Simulation summary

O3-NaRhO2 (space group R-3m) by DFT (PBE) → calculated smallest direct gap 1.282 eV [measured: band gap 1.8 eV (298 K, UV-vis diffuse reflectance)]
zinc-blende GaP (space group F-43m), at 2 GPa by B3LYP → calculated smallest direct gap 3.268 eV [measured: GaP (F-43m) at ambient pressure: smallest direct gap 2.74 eV (approximate)]
Br1 Cs1 O3 (space group R3m) by HSE06 hybrid DFT → calculated smallest direct gap 5.690 eV
BaAlSiH (space group P3m1), -0.8% uniaxial strain along [0001] by revPBE+D3(BJ) → calculated smallest direct gap 1.224 eV
CuAu-ordered GaAlAs2 by BLYP → calculated smallest direct gap 1.088 eV
In1 N2 Sc1 (space group P-4m2), (001)-plane biaxial strain: -1% by DFT (PBE) → calculated smallest direct gap 1.981 eV
boron nitride (space group F-43m), under 10 GPa pressure by HSE06@PBE → calculated smallest direct gap 10.75 eV [measured: BN (hexagonal (h-BN), P63/mmc): smallest direct gap 6.4 eV (film, 300 K, photocurrent spectroscopy)]
rock-salt sodium bromide (space group Fm-3m) by r2SCAN meta-GGA → calculated smallest direct gap 4.941 eV [measured: band gap 7.5 eV (NaCl structure, approximate value)]
H2 O2 Zn1 (space group P-3m1) by DFT (PBE) → calculated smallest direct gap 2.891 eV
boron arsenide (space group Fmm2) by HSE06 hybrid DFT → calculated smallest direct gap 1.042 eV [measured: BAs (zinc blende, F-43m): smallest direct gap 4.12 eV (300 K, spectroscopic ellipsometry)]
Cd2 Se3 Zn1 (space group I-4m2) by RPBE → calculated smallest direct gap 0.689 eV [measured: Cd2 Se3 Zn1 (alloy, P63mc): band gap 1.99 eV (295 K, photoluminescence)]
rosiaite (lead metaantimonate), under 12 GPa pressure by HSE06 hybrid DFT → calculated smallest direct gap 3.399 eV
chalcopyrite NaPN2 (space group I-42d), +4.5% biaxial strain in the (001) plane by GW (G₀W₀@PBE) → calculated smallest direct gap 6.348 eV
wurtzite zinc sulfide (space group P6_3mc), (0001)-plane biaxial strain: +1.6% by HSE03 → calculated smallest direct gap 3.240 eV [measured: unstrained ZnS (2H, P63mc): band gap 3.91 eV (2 K, gap at Gamma)]
beta-cristobalite SiO2 (space group I-42d) by r2SCAN+D4 → calculated smallest direct gap 6.494 eV [measured: SiO2 (P42/mnm): optical gap 8.75 eV (single crystal, 290 K, optical absorption threshold)]
wurtzite beryllium oxide (space group P6_3mc) by GW (G₀W₀@PBEsol) → calculated smallest direct gap 10.47 eV [measured: band gap 10.5 eV (300 K, average over anisotropy)]
Ga4SbAs3 (space group P-43m) by r2SCAN meta-GGA → calculated smallest direct gap 0.477 eV [measured: GaAs0.75Sb0.25 (alloy, F-43m): band gap 1.08 eV (film, 300 K, photoemission)]
zinc-blende GaSb (space group F-43m) by PBE0 → calculated smallest direct gap 1.643 eV [measured: band gap 0.7 eV (zincblende, 300 K)]
2H-SnS2 (space group P-3m1), at 1.5 GPa by DFT-LDA → calculated smallest direct gap 1.331 eV [measured: SnS2 (P-3m1) at ambient pressure: smallest direct gap 2.88 eV (optical measurement)]
LaScO3 (space group P-6m2) by B3LYP → calculated smallest direct gap 3.768 eV [measured: LaScO3 (Pnma): band gap 6.0 eV (onset of optical conductivity)]
brucite MgH2O2 (space group P-3m1), +3% biaxial strain in the (0001) plane by GW (G₀W₀@LDA) → calculated smallest direct gap 7.293 eV
half-Heusler lithium zinc phosphide, ε_[001] = -0.5%, uniaxial by GW (G₀W₀@PBEsol) → calculated smallest direct gap 2.373 eV
Al1 N2 Sc1 (space group P3m1), under biaxial strain of -4.5% in the (0001) plane, other dimensions fixed by DFT (PBEsol) → calculated smallest direct gap 3.035 eV
fluorite cadmium fluoride (space group Fm-3m) by GW (G₀W₀@PBE) → calculated smallest direct gap 6.208 eV [measured: smallest direct gap 8.7 eV]